{"formula": "rhombohedral Mg₃Se₂Te₂Zn", "sg": "R3m", "xc": "PET-OMat-S (machine-learned potential)", "average volume per atom [Å^3/atom]": 29.5}
{"formula": "hexagonal B₆NbSc₂", "sg": "P6/mmm", "xc": "OFR2", "average volume per atom [Å^3/atom]": 9.6}
{"formula": "scheelite-type hafnium germanate", "xc": "PET-OMat-S (machine-learned potential)", "average volume per atom [Å^3/atom]": 10.5, "measured": "volume 10.34 Å³/atom (diffraction)"}
{"formula": "cubic C₂GaInMn₆", "sg": "Fm-3m", "xc": "HSE06 hybrid DFT", "average volume per atom [Å^3/atom]": 14.7}
{"formula": "hexagonal dinickel germanide", "sg": "P6₃/mmc", "xc": "DFT-LDA", "average volume per atom [Å^3/atom]": 11.2}
{"formula": "monoclinic Ag₃F₇Sn", "sg": "Cm", "case": "at 2 GPa", "xc": "PET-MAD-S 1.6 (machine-learned potential)", "average volume per atom [Å^3/atom]": 13.6}
{"formula": "Ag2Au3Zn", "sg": "P4/mmm", "xc": "DFT-LDA", "average volume per atom [Å^3/atom]": 15.9}
{"formula": "tetragonal AgCsI₂", "sg": "P4/nmm", "xc": "PET-MAD-S 1.6 (machine-learned potential)", "average volume per atom [Å^3/atom]": 43.0}
{"formula": "Ca2La4Mn2ON", "sg": "I4/mmm", "xc": "PET-OMat-S (machine-learned potential)", "average volume per atom [Å^3/atom]": 25.8}
{"formula": "A15 SiTa₃", "sg": "Pm-3n", "xc": "AM05", "average volume per atom [Å^3/atom]": 16.2}
{"formula": "monoclinic Ag₅Ni₂", "sg": "C2/m", "xc": "r2SCAN+rVV10", "average volume per atom [Å^3/atom]": 15.0}
{"formula": "monoclinic AsNb₄P₃", "sg": "Cm", "xc": "r2SCAN meta-GGA", "average volume per atom [Å^3/atom]": 16.4}